Calculated properties

## Ti2SiWC4 (P3m1)
PBEsol results
remark: without LO-TO splitting
highest zone-center phonon: 755 cm⁻¹

## Lu2Pd3Si4Zn (#115)
MACE-MPA-0 (machine-learned potential) results
lowest optical phonon at the zone centre (negative if imaginary): 44.20 cm⁻¹

## Ba3Lu2O6 (#139)
MACE-MPA-0 (machine-learned potential) results
shear modulus (Hill average): 31.03 GPa
Young's modulus (Hill average): 83.10 GPa
elastic constant C11: 125.6 GPa
elastic constant C12: 105.5 GPa
elastic constant C13: 50.10 GPa
elastic constant C33: 123.7 GPa

## BaO3W (#221), on the lattice of SrWO3
PBEsol results
mean distance to the nearest neighbour: 2.151 Å
mean distance from the Ba site to its 12 nearest neighbours: 2.809 Å

## Rb2Al2BiAsH2 (Pm), -0.8% uniaxial strain along [010]
r2SCAN results
energy relative to the unstrained cell: 0.321 meV/atom
uniaxial stress, positive in tension: -0.464 GPa

## CSV2 (#194)
HSE12s results
remark: without LO-TO splitting
highest zone-center phonon: 692 cm⁻¹

## B2Ir2Sr (#70)
r2SCAN results
volume: 15 Å³ per atom
measured: volume = 15.19 Å³/atom (diffraction)

## V5Cr4 (I4/mmm)
SCAN results
density of states within about 0.2 eV of the Fermi level: 0.939 states/eV per atom

## Co2PtNi2Al5 (P4/mmm)
PBEsol results
volume: 12 Å³ per atom

## lithium sulphide (#62)
PBEsol+D3 results
transverse speed of sound in a polycrystal: 4.071 km/s
elastic Debye temperature: 562.0 K

## Fe5Pb2Ge (I4/mmm)
PBEsol results
density of states within about 0.2 eV of the Fermi level: 1.107 states/eV per atom
spin polarisation near the Fermi level: -53.96 %
largest spin moment on one atom: 2.564 μB

## GeN4O2SnTi8 (#44)
r2SCAN results
lattice constant a: 3.040 Å
lattice constant b: 23.31 Å
lattice constant c: 5.261 Å
density: 5.902 g/cm³
mean distance to the nearest neighbour: 2.183 Å
shortest distance from O to its first shell of neighbours: 2.240 Å

## CaSe2Zn (#122)
PBEsol results
electron effective mass: 0.19 electron masses

## Cr2Ir (Fd-3m), +0.5% biaxial strain in the (001) plane
HSE06 results
volume: 12 Å³ per atom

## krypton (#194)
SOGGA results
remark: doubtful
hole mass (harmonic mean over directions): 3.217 m_e

## Sc4Sb2PTe (P4/mmm)
HSE06 results
density of states within about 0.2 eV of the Fermi level: 0.211 states/eV per atom
shear modulus (Hill average): 48.59 GPa
Young's modulus (Hill average): 120.9 GPa
elastic constant C11: 179.1 GPa
elastic constant C12: 27.50 GPa
elastic constant C13: 29.31 GPa